PBE predicts that Hf3AlN [Cmcm] (+2.25% biaxial strain in the (001) plane) has a volume of 17 Å³ per atom.
PBEsol predicts that VNb2TaO10 [Pm] (+1% uniaxial deformation along [010]) has a volume of 13 Å³ per atom.
PET-MAD-S 1.6 (machine-learned potential) predicts that TaNb2C3 [P-3m1] (+1.2% uniaxial strain along [0001]) has a volume of 11 Å³ per atom.
PBE+D3(BJ) gives Cd2AsCl [R3m] a volume of 29 Å³ per atom.
LDA predicts that BaCsBr3 [Pnma] has a volume of 37 Å³ per atom.
r2SCAN predicts that LaPt5 [P6/mmm] (+0.8% uniaxial strain along [1-100]) has a volume of 19 Å³ per atom. Experimentally, unstrained LaPt5 (P6/mmm) has a volume of 18.42 Å³/atom (diffraction).
LDA gives Sn2Pb3Si3 [Pm] a volume of 30 Å³ per atom.
PBEsol gives SnHf3O8 [Amm2] a volume of 11 Å³ per atom.
PBEsol gives SnCoRu2 [P4/mmm] a volume of 14 Å³ per atom.
MACE-MPA-0 (machine-learned potential) predicts that CuAu-ordered Ga2AsSb (+3% uniaxial deformation along [001]) has a volume of 27 Å³ per atom.
LDA predicts that SnGeF8 [C2/m] has a volume of 11 Å³ per atom.
r²SCAN+D4 gives Cd2SSe [P4/mmm] (+0.8% uniaxial deformation along [001]) a volume of 21 Å³ per atom.
PET-OMat-S (machine-learned potential) predicts that praseodymium oxide chloride [P4/nmm] has a volume of 19 Å³ per atom. Measurements on it find a volume of 18.63 Å³/atom (diffraction).
PET-OMat-S (machine-learned potential) predicts that CGeSi14 [P-4m2] has a volume of 19 Å³ per atom.
vdW-DF-cx gives Heusler Co2MoSi (remark: doubtful) a volume of 12 Å³ per atom.
PET-OMat-S (machine-learned potential) gives LaB2C2 [P4/mbm] (+2% biaxial strain in the (001) plane) a volume of 12 Å³ per atom. When unstrained LaB2C2 (P4/mbm) is measured, the volume is 11.55 Å³/atom (diffraction).
PBE predicts that purple gold (AuAl2) (under an applied pressure of 10 GPa) has a volume of 17 Å³ per atom. As measured, AuAl2 (Fm-3m) at ambient pressure has a volume of 18.00 Å³/atom (diffraction).
PET-OMat-S (machine-learned potential) predicts that In5PAs4 [Cm] (-1.5% biaxial strain in the (001) plane) has a volume of 28 Å³ per atom.
r2SCAN gives SnAl4SiO10 [Amm2] a volume of 10 Å³ per atom.
SevenNet-0 (machine-learned potential) gives BaHfO2F2 [R3m] a volume of 15 Å³ per atom.
PBE gives Cd3MgTe4 [P3m1] (+1% uniaxial deformation along [11-20]) a volume of 36 Å³ per atom.
MACE-MPA-0 (machine-learned potential) predicts that Fe2Co2Ni [I4mm] has a volume of 12 Å³ per atom.
PBE gives Zn17Y2 [R-3m] a volume of 16 Å³ per atom. Measurements on it find a volume of 16.07 Å³/atom (diffraction).
PBE predicts that ZnHgTe2 [P4/mmm] has a volume of 27 Å³ per atom.
r²SCAN+rVV10 gives ZnSnO2 [P4mm] a volume of 17 Å³ per atom.
LDA gives cubic boron monophosphide a volume of 12 Å³ per atom. As measured, it has a volume of 11.77 Å³/atom (diffraction).
PBEsol predicts that niobium monoarsenide [I41md] has a volume of 17 Å³ per atom. Experimentally, it has a volume of 17.39 Å³/atom (diffraction).
r2SCAN gives SnSi3 [P-4m2] (+2.25% uniaxial deformation along [110]) a volume of 24 Å³ per atom.
PBEsol gives B2NP [Cm] (biaxial ε∥ = +0.75%, (001) plane) a volume of 9 Å³ per atom.
LDA gives SnPbCl6 [Pmma] a volume of 26 Å³ per atom.
PET-OMat-S (machine-learned potential) gives BAlAsSb [Pmm2] a volume of 21 Å³ per atom.
PBEsol gives In2GaN3 [Cm] a volume of 14 Å³ per atom.